Simulation summary

## ZrScRu2 in P4/mmm
PBEsol results
aggregate compressional wave velocity V_P: 5.812 km/s
polycrystalline shear wave velocity: 3.076 km/s
elastic Debye temperature θ_D: 403.5 K

## rock-salt barium selenide, (001) plane strained biaxially by +1%
PBEsol results
aggregate compressional wave velocity V_P: 3.655 km/s
polycrystalline shear wave velocity: 2.102 km/s
elastic Debye temperature θ_D: 210.8 K

## rock-salt lanthanum phosphide in Fm-3m
PBEsol results
aggregate compressional wave velocity V_P: 5.148 km/s
polycrystalline shear wave velocity: 2.968 km/s
elastic Debye temperature θ_D: 328.3 K

## ordered Al0.25Ga0.75P in P-43m
PBEsol results
aggregate compressional wave velocity V_P: 6.434 km/s
polycrystalline shear wave velocity: 3.712 km/s
elastic Debye temperature θ_D: 450.6 K

## MgZn2O3 in I-4m2, ε_[001] = +4.5%, uniaxial
PBEsol results
aggregate compressional wave velocity V_P: 6.277 km/s
polycrystalline shear wave velocity: 2.914 km/s
elastic Debye temperature θ_D: 428.2 K

## ordered Hf0.5Ti0.5C in P4/mmm
PBEsol results
aggregate compressional wave velocity V_P: 7.334 km/s
polycrystalline shear wave velocity: 4.453 km/s
elastic Debye temperature θ_D: 655.6 K

## NaTl-type LiGa
PBEsol results
aggregate compressional wave velocity V_P: 4.556 km/s
polycrystalline shear wave velocity: 2.708 km/s
elastic Debye temperature θ_D: 365.7 K

## cesium auride (CsAu) in Pm-3m, (110) plane strained biaxially by +2.4%
PBEsol results
aggregate compressional wave velocity V_P: 1.750 km/s
polycrystalline shear wave velocity: 1.008 km/s
elastic Debye temperature θ_D: 100.0 K
measured: unstrained CsAu (CsCl type, Pm-3m): Debye temperature = 72 K (4.2 K, from recoil-free fraction relative to metallic Au, at 1 bar, 197Au Mössbauer spectroscopy)

## tantalum (Ta) in Im-3m
PET-OMat-S (machine-learned potential) results
aggregate compressional wave velocity V_P: 3.764 km/s
polycrystalline shear wave velocity: 1.446 km/s
elastic Debye temperature θ_D: 185.4 K
measured: longitudinal speed of sound = 4.1 km/s (polycrystal, 293 K), transverse speed of sound = 2.039 km/s (300 K, Hill average of single-crystal elastic constants), Debye temperature = 240 K (bcc)

## TiWMoNi in F-43m
PET-OMat-S (machine-learned potential) results
aggregate compressional wave velocity V_P: 5.056 km/s
polycrystalline shear wave velocity: 2.373 km/s
elastic Debye temperature θ_D: 324.5 K

## zinc-blende ZnSe, (001) plane strained biaxially by -1%
PBEsol results
aggregate compressional wave velocity V_P: 4.435 km/s
polycrystalline shear wave velocity: 2.300 km/s
elastic Debye temperature θ_D: 273.0 K
measured: unstrained ZnSe (F-43m): longitudinal speed of sound = 4.37 km/s, transverse speed of sound = 2.46 km/s, Debye temperature = 275 K (low-temperature limit)

## BeTe in F-43m
PBEsol results
aggregate compressional wave velocity V_P: 4.726 km/s
polycrystalline shear wave velocity: 2.816 km/s
elastic Debye temperature θ_D: 330.8 K

## Co3RuAl4 in Im-3m
PBEsol results
aggregate compressional wave velocity V_P: 7.452 km/s
polycrystalline shear wave velocity: 4.415 km/s
elastic Debye temperature θ_D: 639.4 K

## ordered SrTe0.25Se0.75 in Pm-3m
PBEsol results
aggregate compressional wave velocity V_P: 4.070 km/s
polycrystalline shear wave velocity: 2.386 km/s
elastic Debye temperature θ_D: 249.2 K

## ScAgSn in F-43m
PET-OMAD-S (machine-learned potential) results
aggregate compressional wave velocity V_P: 4.295 km/s
polycrystalline shear wave velocity: 2.247 km/s
elastic Debye temperature θ_D: 266.8 K

## Sn2SiO4 in Fd-3m
PET-OMat-S (machine-learned potential) results
aggregate compressional wave velocity V_P: 5.298 km/s
polycrystalline shear wave velocity: 2.126 km/s
elastic Debye temperature θ_D: 295.6 K

## Ca3NSb in Pm-3m
PET-OMAD-S (machine-learned potential) results
aggregate compressional wave velocity V_P: 5.858 km/s
polycrystalline shear wave velocity: 3.736 km/s
elastic Debye temperature θ_D: 435.4 K

## B20 cobalt monosilicide
PBEsol results
aggregate compressional wave velocity V_P: 7.767 km/s
polycrystalline shear wave velocity: 4.328 km/s
elastic Debye temperature θ_D: 654.2 K
measured: Debye temperature = 625 K (single crystal, from elastic constants, from measured low-temperature elastic constants)

## rock-salt barium sulfide
MACE-MPA-0+D3(BJ) (machine-learned potential) results
aggregate compressional wave velocity V_P: 4.347 km/s
polycrystalline shear wave velocity: 2.490 km/s
elastic Debye temperature θ_D: 257.4 K

## B4AsN3 in P-43m
PET-OMAD-S (machine-learned potential) results
aggregate compressional wave velocity V_P: 11.17 km/s
polycrystalline shear wave velocity: 6.911 km/s
elastic Debye temperature θ_D: 1149 K

## rock-salt silver chloride in Fm-3m
PBEsol results
aggregate compressional wave velocity V_P: 3.385 km/s
polycrystalline shear wave velocity: 1.146 km/s
elastic Debye temperature θ_D: 142.5 K
measured: longitudinal speed of sound = 3.132 km/s (rock salt, 293 K, Hill average of single-crystal constants, ultrasonic pulse), transverse speed of sound = 1.194 km/s (rock salt, 293 K, Hill average of single-crystal constants, ultrasonic pulse), Debye temperature = 161 K (single crystal, from elastic constants)

## Heusler TiCu2Al, P = 4 GPa
PET-OMAD-S (machine-learned potential) results
aggregate compressional wave velocity V_P: 5.849 km/s
polycrystalline shear wave velocity: 2.912 km/s
elastic Debye temperature θ_D: 415.4 K

## half-Heusler MgNiSb in F-43m
PET-OMAD-S (machine-learned potential) results
aggregate compressional wave velocity V_P: 4.922 km/s
polycrystalline shear wave velocity: 2.755 km/s
elastic Debye temperature θ_D: 347.7 K

## ordered In0.5Al0.5N in P3m1, (10-10) plane strained biaxially by -1.2%
PBEsol results
aggregate compressional wave velocity V_P: 7.005 km/s
polycrystalline shear wave velocity: 3.670 km/s
elastic Debye temperature θ_D: 523.4 K

## rock-salt CaO in Fm-3m, at 4 GPa
PET-OMAD-S (machine-learned potential) results
aggregate compressional wave velocity V_P: 8.161 km/s
polycrystalline shear wave velocity: 4.810 km/s
elastic Debye temperature θ_D: 673.4 K
measured: CaO (rock salt, Fm-3m) at ambient pressure: longitudinal speed of sound = 8.211 km/s (298 K, Hill average of single-crystal constants, pulse ultrasonics), transverse speed of sound = 4.88 km/s (polycrystal), Debye temperature = 674.9 K (single crystal, 298 K, from elastic constants, Hill average from single-crystal constants)

## L12 Cu3Pd in Pm-3m
PBEsol results
aggregate compressional wave velocity V_P: 5.015 km/s
polycrystalline shear wave velocity: 2.389 km/s
elastic Debye temperature θ_D: 347.4 K
measured: Cu3Pd (Fm-3m): Debye temperature = 323 K (calorimetric, disordered)

## antifluorite rubidium sulfide, ε_[001] = +2.25%, uniaxial
PBEsol results
aggregate compressional wave velocity V_P: 3.067 km/s
polycrystalline shear wave velocity: 1.637 km/s
elastic Debye temperature θ_D: 162.5 K

## cubic indium arsenide in F-43m
PET-OMAD-S (machine-learned potential) results
aggregate compressional wave velocity V_P: 4.003 km/s
polycrystalline shear wave velocity: 2.173 km/s
elastic Debye temperature θ_D: 236.9 K
measured: longitudinal speed of sound = 4.2 km/s, transverse speed of sound = 2.35 km/s, Debye temperature = 249 K (sphalerite, 0 K)

## ordered ZnS0.5Te0.5 in P-4m2, (001) plane strained biaxially by +1.2%
PBEsol results
aggregate compressional wave velocity V_P: 4.337 km/s
polycrystalline shear wave velocity: 2.320 km/s
elastic Debye temperature θ_D: 269.1 K

## In2AlN3 in P-3m1, ε_[0001] = +1.2%, uniaxial
PBEsol results
aggregate compressional wave velocity V_P: 6.870 km/s
polycrystalline shear wave velocity: 3.952 km/s
elastic Debye temperature θ_D: 583.4 K

## rock-salt lead telluride
r²SCAN results
aggregate compressional wave velocity V_P: 3.143 km/s
polycrystalline shear wave velocity: 1.823 km/s
elastic Debye temperature θ_D: 184.6 K
measured: longitudinal speed of sound = 2910 m/s (rock-salt, ultrasonic), transverse speed of sound = 1610 m/s (300 K, ultrasonic pulse-echo), Debye temperature = 125 K (cubic, single crystal)

## NaZnP in F-43m
PET-OMat-S (machine-learned potential) results
aggregate compressional wave velocity V_P: 4.468 km/s
polycrystalline shear wave velocity: 2.179 km/s
elastic Debye temperature θ_D: 271.6 K